First-principles data

With r2SCAN, we obtain for the (100) surface of LaGeSi (space group I-4m2) (8.6 Å film) (remark: doubtful: it includes the strain energy of another functional's geometry) a specific surface energy of 1.0 J/m2.
Calculations on In5GaSe6 (space group Cm) with LDA (remark: doubtful: the gap is so narrow that the bands may be inverted) yield a directionally averaged hole effective mass (harmonic mean) of 0.086 m_e.
Calculations on a two-dimensional structure of ZrSn3Se8 (space group P-3m1) (thickness of 2 layers) with revTPSS yield a theoretical band gap Eg of 0.4 eV.
In experiments on Ge2SSe (alloy, Pnma), the ionisation energy is 5.6 eV (XPS). Calculations on a two-dimensional structure of Ge2SSe (space group P21/m) (thickness of 2 layers) with SCAN yield an ionization potential (IP) of 4.8 eV.
Calculations on ThSc (space group P4/mmm) with r2SCAN yield a density ρ of 8.059 g/cm^3, a mean NN distance of 3.399 angstrom, a mean nearest-neighbour (NN) distance of thorium for a coordination number of 12 of 3.433 angstrom and a mean nearest-neighbour (NN) distance of scandium for a coordination number of 12 of 3.433 angstrom.
With PET-OMat-S (machine-learned potential), we obtain for the (010) surface of cotunnite-type CaH2 (space group Pnma) (8.9 Å film) a specific surface energy of 0.7 J/m2.
Calculations on a two-dimensional structure of NbSSe (space group P63mc) (thickness of 4 layers) with PBE+D3(BJ) yield an electronic DOS in a window of about ±0.2 eV centered on the Fermi energy of 0.900 states/eV per atom.
With RPBE, we obtain for a (100)-oriented film of MnAlGe (around 8 angstroms thick, outermost manganese swapped out for hafnium) an electronic DOS in a window of about ±0.2 eV centered on the Fermi energy of 0.376 states/eV per atom, a spin polarization near the Fermi level of -27.42 % and a largest single-site spin moment (m_max) of 2.496 μ_B.